A random alloy of GaP0.75As0.25 in P63mc was studied in hybrid DFT (HSE06), where its computed Eg equals 1.96 eV. Experimentally, GaP0.75As0.25 (alloy, F-43m) has a band gap of 2.12 eV (300 K, indirect, single-crystal epitaxial film, optical measurement).
Fe(OH)Br in C2/m, monoclinic was studied in r2SCAN+U+rVV10, where its computed Eg equals 3.31 eV.
BaSiF6 in R-3m, rhombohedral was studied in DFT (r2SCAN), where its computed Eg equals 8.79 eV.
A random solid solution of Sr3Si0.75Ge0.25O in Pnma, orthorhombic was studied in hybrid DFT (HSE06), where its computed Eg equals 0.69 eV.
A random solid solution of Ca0.75Ba0.25WO4 in I41/a, tetragonal was studied in hybrid DFT (HSE06), where its computed Eg equals 5.84 eV.
A random solid solution of Cu2ZnSi0.875Sn0.125S4 in Pmn21, orthorhombic was studied in hybrid DFT (HSE06), where its computed Eg equals 2.29 eV.
A random solid solution of GdSc0.125Al0.875O3 in Pnma, orthorhombic was studied in hybrid DFT (HSE06), where its computed Eg equals 6.78 eV.
Within hybrid DFT (HSE06), a random solid solution of As2S2.688Se0.312 in P21/c, monoclinic is found to have a computed Eg of 2.62 eV.
Within hybrid DFT (HSE06), a random solid solution of Sc0.5Gd0.5AlO3 in Pnma, orthorhombic is found to have a computed Eg of 6.43 eV.
A random solid solution of Cu2Cd0.667Zn0.333GeSe4 in I-42m, tetragonal was studied in hybrid DFT (HSE06), where its computed Eg equals 0.84 eV.
Within hybrid DFT (HSE06), a random solid solution of V0.25Ti0.75O2 in Pbca, orthorhombic is found to have a computed Eg of 2.57 eV.
Within DFT (r2SCAN), Cu2In2SiS6 in Cc is found to have a computed Eg of 0.78 eV.
A random solid solution of Sr1.333Ba0.667Ti6O13 in C2/m, monoclinic was studied in hybrid DFT (HSE06), where its computed Eg equals 1.38 eV.
Sc4S3 in Cmmm, orthorhombic was studied in DFT (r2SCAN), where its computed Eg equals 0.00 eV.
Within hybrid DFT (HSE06), a random solid solution of YTa0.1Nb0.9O4 in C2/c, monoclinic is found to have a computed Eg of 5.25 eV.
Within hybrid DFT (HSE06), a random alloy of Cd0.864Ge0.136Se in P63mc is found to have a computed Eg of 1.24 eV.
A random solid solution of Al4C2.625Si0.375 in R-3m, rhombohedral was studied in hybrid DFT (HSE06) (remark: The cell didn't keep the structure that is given, since its atoms lie 0.31 Å (rms) from their sites, so its values are those of a distorted form), where its computed Eg equals 1.40 eV.
Within r2SCAN+rVV10, GeSb in R-3m, rhombohedral is found to have a computed Eg of 0.00 eV.
Within hybrid DFT (HSE06), a random solid solution of Ca0.35Ba0.65WO4 in C2/c, monoclinic is found to have a computed Eg of 6.08 eV.
A random alloy of Cd0.114Mg0.886Te in F-43m was studied in hybrid DFT (HSE06), where its computed Eg equals 3.07 eV.
A random solid solution of Sc0.9Ga0.1TaO4 in P2/c, monoclinic was studied in hybrid DFT (HSE06), where its computed Eg equals 5.68 eV.
Within DFT (r2SCAN), MgZn2O3 in Cc, monoclinic is found to have a computed Eg of 2.03 eV. In the lab, MgZn2O3 (alloy, P63mc) shows a band gap of 3.99 eV (film, optical transmission).
A random alloy of AgGaTe0.75S1.25 in I-42d was studied in hybrid DFT (HSE06), where its computed Eg equals 1.45 eV.
A random solid solution of Zn0.886Cd0.114Se in F-43m, cubic was studied in hybrid DFT (HSE06), where its computed Eg equals 2.33 eV.